DFT results

Crystal; Symmetry; lab value; Theory; Remark; Calculated Eg [eV]
AuSiP; #160; -; DD-RSH-CAM with spin-orbit coupling; -; 1.2
tricalcium divanadate; #12; Ca3V2O8 (R3c): band gap = 3.55 eV (powder, UV-vis diffuse reflectance); GW (G0W0 from r2SCAN); -; 6.0
Ca3Al3SbSi2O14; #150; -; HSE06 hybrid DFT; -; 6.0
Cu4TiTe4; #121; -; HSE06 hybrid DFT; -; 1.6
CuRhSnS4; #91; -; HSE06 hybrid DFT; -; 2.0
Mg3MnTe4; #164; -; r2SCANh; -; 2.3
CsErZnTe3; Cmcm; band gap = 2.12 eV (orthorhombic, approximate); HSEsol; 4f levels left out; 2.0
Y3Th; #194; -; r2SCAN meta-GGA; -; 0.0
H-lanthanum orthoborate; #11; -; DD-RSH-CAM with spin-orbit coupling; -; 8.0
LaCuTeS; #14; -; HSE06 hybrid DFT; -; 1.1
Mg2Si2As3P; #5; -; HSE06 hybrid DFT; -; 1.8
Li7BiO6; R3; -; r2SCANh; -; 3.7
Ca2BN2F; #62; -; HSE06 hybrid DFT; -; 4.1
PrNdSb; #139; -; rev-vdW-DF2; 4f levels left out; 0.0
Sr4AsI5; #12; -; HSE06 hybrid DFT; -; 2.7
Aurivillius-phase Bi2W2O9; #60; Bi2W2O9 (aurivillius-like): band gap = 3.0 eV; HSE06 hybrid DFT; -; 3.5
Mg2PN3; #36; band gap = 5.0 eV (powder, diffuse reflectance); HSE06 hybrid DFT; -; 5.1
Zn3Se2S; Cc; -; DD-r2SCANH with spin-orbit coupling; -; 3.1
Ga2Si2O7; #15; -; DD-r2SCANH with spin-orbit coupling; -; 8.0
Bi3ScS6; #148; -; r2SCAN+rVV10; -; 1.9
Sc2Ti2O7; C2/m; -; r2SCANh; -; 5.2
AgCdO2; #2; -; HSE06 hybrid DFT; -; 1.4
AgHg2AlSe4; #82; -; HSE06 hybrid DFT; -; 0.9
BaSF; #12; band gap = 2.7 eV (optical reflectance); an optimally tuned hybrid with spin-orbit coupling; -; 4.9